Computed values

Within LAK, monoclinic V3Se4 (space group C2/m) (ISPIN = 1) is found to have an electronic density of states near the Fermi level (within about 0.4 eV) of 0.734 states/eV per atom.

Within r²SCAN, orthorhombic ordered InTe0.5S0.5 (space group Fmmm) (+0.8% uniaxial deformation along [001]) is found to have a longest S bond length in the first coordination shell of 2.506 Å and a mean transverse strain ε_trans of -0.164 %.

In3PAsSb (space group Imm2) (-0.75% biaxial strain in the (001) plane) was studied in PET-OMAD-S (machine-learned potential), where its volume equals 29.1 Å³/atom.

Within PBE0, monoclinic MgVAsO6 (space group Cm) (+1.5% uniaxial deformation along [001]) is found to have a theoretical Eg^dir of 4.636 eV.

Within PBE+D3(BJ), hexagonal FeTaP2I2 (space group P-6m2) ((0001) biaxial strain, ε = +1.6%) is found to have an electronic density of states near the Fermi level (within about 0.2 eV) of 0.672 states/eV per atom, a degree of spin polarisation around EF of -40.02 %, a maximum site-projected spin moment of 1.495 μB and a mean in-plane stress σ∥ (positive = tensile) of 2.034 GPa.

Within BLYP, a sheet of Cd2FeO6 (remark: doubtful: the run may have ended in a false, metastable or unconverged electronic or spin state) is found to have an E_vac − EF of 7.63 eV.

monoclinic Ag2CO3 (-2.4% strain along the [010] axis, no transverse cell relaxation) was studied in r²SCAN, where its E(ε) − E(0) equals 4.375 meV per atom and its uniaxial normal stress (compression negative) equals -4.195 GPa.

Within PET-OMat-S (machine-learned potential), trigonal GaAl5N6 (space group P3m1) is found to have a volume of 10.8 Å³/atom.

trigonal Ga3B3N5As (space group P3m1) was studied in rSCAN (remark: doubtful), where its electronic density of states near the Fermi level (within about 0.4 eV) equals 0.103 states/eV per atom.

monoclinic Zn4Hg2SeSTe4 (space group C2) was studied in r²SCAN, where its effective mass of electrons equals 0.07 m0.

Within r2SCAN+D3(BJ), LiMgCl2 (space group P4/mmm) (at 10 GPa) is found to have a C44 of -6.45 GPa.

tetragonal ordered Hf0.75Zr0.25O2 (space group P-4m2) ((110) biaxial strain, ε = +3%) was studied in PBE, where its effective mass of electrons equals 1.05 m0.

Within MACE-MPA-0 (machine-learned potential), tetragonal Pb2SnS2Se (space group I4mm) (+1% uniaxial deformation along [100]) is found to have a volume of 27.7 Å³/atom.

orthorhombic ordered Si0.125Ge0.875 (space group Pmm2) ((001) biaxial strain, ε = +0.5%) was studied in Tersoff (force field), where its E(ε) − E(0) equals 0.612 meV per atom and its mean in-plane stress σ∥ (positive = tensile) equals 0.876 GPa.

ZnGeSi2P4 (space group I-4) was studied in PET-OMat-S (machine-learned potential), where its C11 equals 104.4 GPa, its C12 equals 59.32 GPa, its C13 equals 46.93 GPa, its C33 equals 50.80 GPa and its C44 equals 12.93 GPa.

tetradymite-type Sb2SeTe2 (space group R-3m) (applied [11-20]–[0001] shear of +1.5%) was studied in PBE+D3(BJ), where its mean nearest-neighbour (NN) spacing equals 2.982 Å, its shortest Te nearest-neighbour distance equals 2.981 Å and its longest Te bond length in the first coordination shell equals 2.989 Å.

Within PBE, scheelite-type KO4I (at the lattice parameters of KO4Br) is found to have an effective mass of electrons of 0.72 m0.

trigonal Zn2NBr (space group P3m1) was studied in PBE+D3(BJ), where its volume equals 17.6 Å³/atom.

tetragonal ordered Hf0.25Zr0.75O2 (space group I-42m) was studied in PBEsol, where its volume equals 11.0 Å³/atom.

Within PET-OMat-S (machine-learned potential), PbSb2O6-type CaSb2O6 (space group P-31m) is found to have a volume of 13.9 Å³/atom. When it is measured, the volume is 13.27 Å³/atom (294 K, diffraction).

Within PBEsol+D3(BJ), a 2D form of InGaSSe is found to have an ionization potential of 5.83 eV.

Within vdW-DF-C09, hexagonal CdSnTeSe (space group P-6m2) (at the lattice parameters of CdGeTeSe) (remark: doubtful) is found to have an electronic density of states near the Fermi level (within about 0.2 eV) of 0.097 states/eV per atom.

Within PBE+D3(BJ), trigonal WMo2ReS8 (space group P3m1) ((0001) biaxial strain, ε = +0.75%) is found to have a volume of 17.4 Å³/atom.

hexagonal VHI (space group P63/mmc) (at 4 GPa) was studied in LDA, where its electronic density of states near the Fermi level (within about 0.2 eV) equals 1.109 states/eV per atom, its degree of spin polarisation around EF equals 99.98 % and its maximum site-projected spin moment equals 2.508 μB.

Within PBEsol, orthorhombic HfVSe4 (space group Cmmm) (+3% uniaxial deformation along [100]) is found to have a longest Hf bond length in the first coordination shell of 2.739 Å and a mean transverse strain ε_trans of -1.185 %.

trigonal Y3InGa2N6 (space group P3m1) was studied in AM05, where its effective mass of electrons equals 0.20 m0.

Within PBE, monoclinic GaAl2BN4 (space group Cm) is found to have a lattice parameter a of 10.97 Å, a lattice parameter b of 3.030 Å, a cell length c of 5.256 Å, a volumetric mass density of 4.078 g/cc, a mean nearest-neighbour (NN) spacing of 1.746 Å and a ∠(a, c) of the conventional cell of 117.3 degrees.

Within MS2, a 2D form of ordered W0.5Mo0.5Te2 (ε_biax = +2% in plane) (remark: doubtful) is found to have an electronic density of states near the Fermi level (within about 0.2 eV) of 0.150 states/eV per atom.

Within PBE, rhombohedral Fe5TiO8 (space group R-3m) (at the lattice parameters of Fe5NiO8) (remark: doubtful) is found to have an electronic density of states near the Fermi level (within about 0.4 eV) of 1.058 states/eV per atom and a degree of spin polarisation around EF of -22.13 %.

Within PBE0, tetragonal TiSiC2 (space group P-4m2) is found to have a theoretical Eg^dir of 2.332 eV.

monoclinic YScN2 (space group Cm) was studied in HSEsol (remark: doubtful: it includes the strain energy of another functional's geometry), where its relative energy vs. C2/m ordering equals -4.952 meV per atom.

tetragonal BaO2 (space group I4/mmm) was studied in PBEsol, where its effective mass of electrons equals 0.56 m0.